First-principles data

- InBi2S4 (Pbam): MACE-MPA-0 (machine-learned potential) (remark: doubtful: it relaxed to a cell whose proportions differ from the given one's by over 8%) lowest optical phonon frequency at Γ (imaginary shown as negative) 24.64 cm⁻¹
- TaMo2N3 (R32): DFT-HSE06 lowest optical phonon frequency at Γ (imaginary shown as negative) 167.1 cm⁻¹
- Ru4Cu3Ag2 (Imm2): PET-OMat-S (machine-learned potential) lowest optical phonon frequency at Γ (imaginary shown as negative) 87.31 cm⁻¹
- cubic strontium titanium trioxide (Pm-3m), (111)-plane biaxial strain: +1.2%: DFT-PBEsol lowest optical phonon frequency at Γ (imaginary shown as negative) -121.8 cm⁻¹, orientationally averaged electronic relative permittivity εr,∞ 6.343, orientationally averaged refractive index in the long-wavelength limit 2.519, refractive index difference ne − no -0.013; vs experiment: unstrained SrTiO3 (Pm-3m): refractive index 2.409 (single crystal, at 589 nm, Verneuil boule); unstrained SrTiO3 (cubic perovskite, Pm-3m): electronic permittivity 5.1 (single crystal, ellipsometry); unstrained SrTiO3 (phase not stated): size of the birefringence 0.001 (single crystal, 99% 18O-substituted, ferroelectric, approximate low-temperature maximum, zero field, rotating analyzer)
- CsHgScCl6 (P312): DFT-PBEsol lowest optical phonon frequency at Γ (imaginary shown as negative) 30.32 cm⁻¹, orientationally averaged electronic relative permittivity εr,∞ 3.075, orientationally averaged refractive index in the long-wavelength limit 1.754, refractive index difference ne − no -0.190
- CoGeNi2Si4 (Pmm2): PET-OMat-S (machine-learned potential) lowest optical phonon frequency at Γ (imaginary shown as negative) -54.13 cm⁻¹
- PbCuSbTe3 (P2_1/m): MACE-MPA-0 (machine-learned potential) lowest optical phonon frequency at Γ (imaginary shown as negative) 20.73 cm⁻¹
- Rh2B3 (P6_3/mmc): DFT-HSE06 lowest optical phonon frequency at Γ (imaginary shown as negative) 107.1 cm⁻¹
- Al5PAs2Sb2 (I-4m2): PET-OMAD-S+D3(BJ) (machine-learned potential) lowest optical phonon frequency at Γ (imaginary shown as negative) 53.38 cm⁻¹
- Co8NiPt (P3m1): PET-OMat-S (machine-learned potential) lowest optical phonon frequency at Γ (imaginary shown as negative) 41.38 cm⁻¹
- BaLiBi (P6_3/mmc): WC lowest optical phonon frequency at Γ (imaginary shown as negative) 53.52 cm⁻¹
- C34H28N4 (C2/m), pressure: 3 GPa: HSE06+D3(BJ) lowest optical phonon frequency at Γ (imaginary shown as negative) 31.54 cm⁻¹